First-principles data

Cu2O(SO4) (copper(II) oxysulfate) (Fddd, #70) by hybrid DFT (HSE06) → largest site-resolved magnetic moment 0.75 Bohr magnetons, saturation magnetic polarisation Js 0.00 T, lowest energy among non-FM spin configurations, referenced to FM -6 meV per magnetic atom; vs measured: Cu2O(SO4) (monoclinic dolerophanite, C2/m): ordered moment = 0.86 μB (for Cu, 1.5 K, neutron powder diffraction); CuS0.5O2.5 (alloy, C2/m): saturation moment per atom = 0.0575 μB (along b, 1.5 K, neutron diffraction)
Mn2FeAlO6 (R3) by r2SCAN+U (remark: the magnetic order is undecided) → largest site-resolved magnetic moment 4.07 Bohr magnetons, saturation magnetic polarisation Js 0.00 T, lowest energy among non-FM spin configurations, referenced to FM -45 meV per magnetic atom
CrRuAl3 (I4mm, #107) by DFT (r2SCAN) → largest site-resolved magnetic moment 3.10 Bohr magnetons, saturation magnetic polarisation Js 0.00 T, Fermi-level spin polarization magnitude 0.00 %, lowest energy among non-FM spin configurations, referenced to FM -124 meV per magnetic atom
CuCo3O4 (R-3m, #166) by r2SCAN+U → largest site-resolved magnetic moment 2.37 Bohr magnetons, saturation magnetic polarisation Js 0.00 T, lowest energy among non-FM spin configurations, referenced to FM -83 meV per magnetic atom
NiPt (R-3m, #166) by DFT (r2SCAN) (remark: the magnetic order is undecided) → largest site-resolved magnetic moment 1.01 Bohr magnetons, saturation magnetic polarisation Js 0.49 T, Fermi-level spin polarization magnitude 41 %; vs measured: Ni0.5Pt0.5 (alloy, Fm-3m): ordered moment = 0.28 μB (for Ni, magnetic diffuse neutron scattering), saturation moment per atom = 0.22 μB (average moment per atom)
BaMnTaN3 (P21/c) by DFT (r2SCAN) → largest site-resolved magnetic moment 3.66 Bohr magnetons, saturation magnetic polarisation Js 0.00 T, lowest energy among non-FM spin configurations, referenced to FM -126 meV per magnetic atom
VPt2Al3 (P-3m1) by DFT (r2SCAN) (remark: the magnetic order is undecided) → largest site-resolved magnetic moment 2.14 Bohr magnetons, saturation magnetic polarisation Js 0.00 T, Fermi-level spin polarization magnitude 0.00 %, lowest energy among non-FM spin configurations, referenced to FM -28 meV per magnetic atom
Mn4Ir2PtGa (Imm2, #44) by DFT (r2SCAN) → largest site-resolved magnetic moment 3.87 Bohr magnetons, saturation magnetic polarisation Js 0.00 T, Fermi-level spin polarization magnitude 0.00 %, lowest energy among non-FM spin configurations, referenced to FM -203 meV per magnetic atom
CrRu4Ga3 (I4/mmm, #139) by DFT (r2SCAN) → largest site-resolved magnetic moment 2.49 Bohr magnetons, saturation magnetic polarisation Js 0.15 T, Fermi-level spin polarization magnitude 49 %, lowest energy among non-FM spin configurations, referenced to FM 9 meV per magnetic atom
K5SiN3 (P2_1/m, #11) by DFT (r2SCAN) → largest site-resolved magnetic moment 0.16 Bohr magnetons, saturation magnetic polarisation Js 0.00 T, Fermi-level spin polarization magnitude 0.00 %, lowest energy among non-FM spin configurations, referenced to FM -11 meV per magnetic atom
VTlH (P-1, #2) by DFT (r2SCAN) → largest site-resolved magnetic moment 1.32 Bohr magnetons, saturation magnetic polarisation Js 0.00 T, Fermi-level spin polarization magnitude 0.00 %
Cr5C2Se (Cmmm, #65) by DFT (r2SCAN) (remark: the magnetic order is undecided) → largest site-resolved magnetic moment 3.62 Bohr magnetons, saturation magnetic polarisation Js 0.14 T, Fermi-level spin polarization magnitude 9 %
NiAs2S4 (C2/m, #12) by r2SCAN+rVV10 → largest site-resolved magnetic moment 1.36 Bohr magnetons, saturation magnetic polarisation Js 0.00 T, lowest energy among non-FM spin configurations, referenced to FM -34 meV per magnetic atom
LuVBi2 (P-3m1, #164) by r2SCAN+rVV10 → largest site-resolved magnetic moment 1.42 Bohr magnetons, saturation magnetic polarisation Js 0.02 T, Fermi-level spin polarization magnitude 5 %
Co3TiS5 (C2/m, #12) by r2SCAN+rVV10 (remark: the magnetic order is undecided) → largest site-resolved magnetic moment 2.04 Bohr magnetons, saturation magnetic polarisation Js 0.05 T, Fermi-level spin polarization magnitude 22 %, lowest energy among non-FM spin configurations, referenced to FM -51 meV per magnetic atom
CoTe (cobalt monotelluride) (C2/m, #12) by DFT (r2SCAN) → largest site-resolved magnetic moment 1.66 Bohr magnetons, saturation magnetic polarisation Js 0.00 T, Fermi-level spin polarization magnitude 0.00 %
BaGdTe2 (P6_3/mmc, #194) by DFT (r2SCAN) (remark: the magnetic order is undecided) → largest site-resolved magnetic moment 7.35 Bohr magnetons, saturation magnetic polarisation Js 0.00 T, Fermi-level spin polarization magnitude 0.00 %, lowest energy among non-FM spin configurations, referenced to FM -2 meV per magnetic atom
NaYVO4 (P-421m) by r2SCAN+U → largest site-resolved magnetic moment 0.70 Bohr magnetons, saturation magnetic polarisation Js 0.00 T, lowest energy among non-FM spin configurations, referenced to FM -49 meV per magnetic atom
Na9Ni7Al12O36 (Amm2, #38) by DFT (r2SCAN) (remark: the magnetic order is undecided) → largest site-resolved magnetic moment 0.92 Bohr magnetons, saturation magnetic polarisation Js 0.02 T, lowest energy among non-FM spin configurations, referenced to FM 0.0 meV per magnetic atom
La3Co4Ge4 (I4/mmm, #139) by DFT (r2SCAN) → largest site-resolved magnetic moment 1.26 Bohr magnetons, saturation magnetic polarisation Js 0.00 T, Fermi-level spin polarization magnitude 0.00 %, lowest energy among non-FM spin configurations, referenced to FM -27 meV per magnetic atom
Mg3IrO5 (P-42_1m, #113) by DFT (r2SCAN) (remark: the magnetic order is undecided) → largest site-resolved magnetic moment 0.17 Bohr magnetons, saturation magnetic polarisation Js 0.00 T, Fermi-level spin polarization magnitude 2 %, lowest energy among non-FM spin configurations, referenced to FM 1 meV per magnetic atom
Cu4Ti3S6 (P2_1/m, #11) by DFT (r2SCAN) (remark: the magnetic order is undecided) → largest site-resolved magnetic moment 0.99 Bohr magnetons, saturation magnetic polarisation Js 0.07 T, Fermi-level spin polarization magnitude 40 %, lowest energy among non-FM spin configurations, referenced to FM 0.0 meV per magnetic atom
CoTiW2S6 (P63/mcm) by r2SCAN+rVV10 → largest site-resolved magnetic moment 2.10 Bohr magnetons, saturation magnetic polarisation Js 0.00 T, Fermi-level spin polarization magnitude 0.00 %, lowest energy among non-FM spin configurations, referenced to FM -25 meV per magnetic atom
SrMnGa2O6 (C2/c, #15) by r2SCAN+U (remark: the magnetic order is undecided) → largest site-resolved magnetic moment 2.74 Bohr magnetons, saturation magnetic polarisation Js 0.29 T, lowest energy among non-FM spin configurations, referenced to FM 0.0 meV per magnetic atom
CoPd5Si3 (Amm2, #38) by DFT (PBEsol) (remark: the magnetic order is undecided) → largest site-resolved magnetic moment 0.83 Bohr magnetons, saturation magnetic polarisation Js 0.08 T, Fermi-level spin polarization magnitude 40 %, lowest energy among non-FM spin configurations, referenced to FM 4 meV per magnetic atom
SrCoMoN3 (C2/m) by DFT (r2SCAN) (remark: the magnetic order is undecided) → largest site-resolved magnetic moment 1.75 Bohr magnetons, saturation magnetic polarisation Js 0.02 T, Fermi-level spin polarization magnitude 60 %
Mn2MoO6 (P-1, #2) by r2SCAN+U → largest site-resolved magnetic moment 3.31 Bohr magnetons, saturation magnetic polarisation Js 0.00 T, lowest energy among non-FM spin configurations, referenced to FM -28 meV per magnetic atom
MnCuZnP2 (P1) by r2SCAN+rVV10 → largest site-resolved magnetic moment 3.03 Bohr magnetons, saturation magnetic polarisation Js 0.00 T, Fermi-level spin polarization magnitude 0.00 %, lowest energy among non-FM spin configurations, referenced to FM -20 meV per magnetic atom
MnAlB3O7 (Cmme) by r2SCAN+U → largest site-resolved magnetic moment 4.50 Bohr magnetons, saturation magnetic polarisation Js 0.00 T, lowest energy among non-FM spin configurations, referenced to FM -2 meV per magnetic atom
CoMo2S4 (C2/m, #12) by DFT (r2SCAN) → largest site-resolved magnetic moment 1.89 Bohr magnetons, saturation magnetic polarisation Js 0.00 T, Fermi-level spin polarization magnitude 0.00 %, lowest energy among non-FM spin configurations, referenced to FM -9 meV per magnetic atom; vs measured: CoMo2S4 (Cc): ordered moment = 2.14 μB (for Co, at a low temperature, by neutron diffraction, on a powder)
Cu5MnO4 (C2/m) by r2SCAN+U → largest site-resolved magnetic moment 3.36 Bohr magnetons, saturation magnetic polarisation Js 0.00 T, lowest energy among non-FM spin configurations, referenced to FM -30 meV per magnetic atom
Fe2AuAs (P21/m) by r2SCAN+rVV10 (remark: the magnetic order is undecided) → largest site-resolved magnetic moment 2.94 Bohr magnetons, saturation magnetic polarisation Js 1.08 T, Fermi-level spin polarization magnitude 24 %